First-principles data

Experimentally, unstrained In3S4 (Fd-3m) has a volume of 22.02 Å³/atom (diffraction).
Task: estimate the BEEF-vdW result for In3S4 [Cmmm, #65] (-2% uniaxial strain along [010]).
Answer: volume 24 Å³/atom

Task: estimate the PBEsol result for Pb3Mg2S5 [I4/mmm, #139].
Answer: volume 23 Å³/atom

Task: estimate the LDA result for Pb4Mg2Se5Te [P-3m1, #164].
Answer: volume 26 Å³/atom

As measured, unstrained AuSn (P63/mmc) has a volume of 22.35 Å³/atom (diffraction).
Q: What does LAK give for δ-AuSn [P63/mmc] (+1% biaxial strain in the (0001) plane)?
A: The volume is 25 Å³/atom.

Q: What does LDA give for D03-ordered Fe3Al (-1% biaxial strain in the (111) plane) (remark: doubtful)?
A: The volume is 10 Å³/atom.

Task: estimate the PET-MAD-S 1.6 (machine-learned potential) result for YLuN2 [P-3m1, #164] (-1.2% biaxial strain in the (0001) plane).
Answer: volume 14 Å³/atom

Task: estimate the PBEsol result for CaB2GeO6 [R-3, #148].
Answer: volume 10 Å³/atom

Task: estimate the MACE-MPA-0 (machine-learned potential) result for AgNaZn3O4 [Cm, #8].
Answer: volume 14 Å³/atom

Task: estimate the r2SCAN result for Mn5Fe3 [Cmmm] (remark: doubtful).
Answer: volume 14 Å³/atom

Task: estimate the r2SCAN result for LaAlF6 [Fm-3m, #225].
Answer: volume 18 Å³/atom

In the lab, SrSnO3 (Pnma) shows a volume of 13.07 Å³/atom (diffraction).
Q: What does HSE06 give for SrSnO3 [Imma]?
A: The volume is 13 Å³/atom.

Task: estimate the r2SCAN result for UWN4 [P4/mmm] (+1% biaxial strain in the (001) plane).
Answer: volume 11 Å³/atom

Q: What does r2SCAN give for PbSrAsSbO6 [F-43m, #216]?
A: The volume is 13 Å³/atom.

Task: estimate the HSE06 result for Li2PbGeS3Se [Cc].
Answer: volume 22 Å³/atom

Q: What does HSE06 give for Na2ZnSnSe4 [I-42m, #121]?
A: The volume is 24 Å³/atom.

Task: estimate the r2SCAN result for ScZrCoZn [P4mm, #99].
Answer: volume 17 Å³/atom

Task: estimate the r2SCAN result for Pd10InHgSe2 [I4/mmm, #139] (+2% biaxial strain in the (001) plane).
Answer: volume 17 Å³/atom

Q: What does SevenNet-0 (machine-learned potential) give for Sr3HfTiO7 [I4mm, #107] (+1.5% biaxial strain in the (110) plane)?
A: The volume is 14 Å³/atom.

Task: estimate the optB88-vdW result for Ag2CuSn [Fm-3m] (at 4 GPa).
Answer: volume 17 Å³/atom

Q: What does r2SCAN give for SrCaSn4O10 [P1, #1]?
A: The volume is 14 Å³/atom.

Q: What does LDA give for SnIn4Se7 [P-3m1, #164]?
A: The volume is 24 Å³/atom.

Q: What does HISS give for Hf5Ru3 [P4/mmm]?
A: The volume is 18 Å³/atom.

Q: What does HSE06+D3 give for Bi4SeSTe4 [C2/m, #12] (C2/m order with 67% unlike pairs)?
A: The volume is 32 Å³/atom.

Experiment gives C24H16 (P21) at ambient pressure a volume of 9.31 Å³/atom (293 K, diffraction).
Q: What does r2SCAN+D3(BJ) give for C24H16 [P21, #4] (at 2 GPa)?
A: The volume is 8 Å³/atom.

Measurements on Sr2Sb2O2Se3 (P21/c) find a volume of 24.05 Å³/atom (295 K, diffraction).
Q: What does PBEsol give for Sr2Sb2O2Se3 [C2/m]?
A: The volume is 23 Å³/atom.

Q: What does r2SCAN give for GeSn8C3 [P3m1, #156]?
A: The volume is 24 Å³/atom.

Task: estimate the r2SCAN result for TaNbCo2 [P21/m].
Answer: volume 14 Å³/atom

Q: What does r2SCAN+rVV10 give for YPt3Ge [P4mm, #99]?
A: The volume is 18 Å³/atom.

In the lab, MnO2 (P42/mnm) shows a volume of 9.24 Å³/atom (diffraction).
Q: What does PBEsol give for rutile MnO2?
A: The volume is 9 Å³/atom.

Q: What does PET-MAD-S 1.6 (machine-learned potential) give for Ta2Si [I4/mcm, #140] (-1.6% uniaxial strain along [100])?
A: The volume is 16 Å³/atom.

Q: What does r2SCAN give for Ta2TiSi2C5 [P3m1, #156] (P3m1 order with 20% unlike pairs)?
A: The volume is 12 Å³/atom.

Q: What does rev-vdW-DF2 give for Zr3SSe3Te2 [P3m1, #156] (-1.2% biaxial strain in the (0001) plane)?
A: The volume is 26 Å³/atom.